Calculated properties

CaTaGe (calcium tantalum germanide) (P4/nmm), neutral Ta vacancy (VTa), 24 atoms per supercell, pure elements as reference | optB88-vdW (remark: doubtful: it includes the strain energy of another functional's geometry) | defect formation energy: 2.4 eV
IrCuB (Fdd2) | r2SCAN+SOC | density of states within about 0.4 eV of the Fermi level: 0.220 states/eV per atom
Mo4WAl intermetallic (C2/m) | HSE12s | calculated band gap: 0.0 eV
Cs3RbK2Bi2 intermetallic (P3m1) | r²SCAN | lattice constant a: 6.345 Å | lattice constant c: 12.07 Å
GaAlS3, neutral S vacancy (next to 2 Al and 1 Ga) in a sheet, 20-atom cell, from the pure elements | GGA-PBEsol | defect formation energy: 2.5 eV
perovskite Ti3AlC | HISS | density of states within about 0.4 eV of the Fermi level: 0.438 states/eV per atom
Sr5PbTe6 (P-31m) | r²SCAN | energy of formation: -1.7 eV/atom
NdN (Fm-3m) | r²SCAN | density of states within about 0.2 eV of the Fermi level: 0.059 states/eV per atom | spin polarisation near the Fermi level: 99.69 % | largest spin moment on one atom: 2.714 μB; vs observed: ordered moment = 2.69 μB (for Nd, powder neutron diffraction)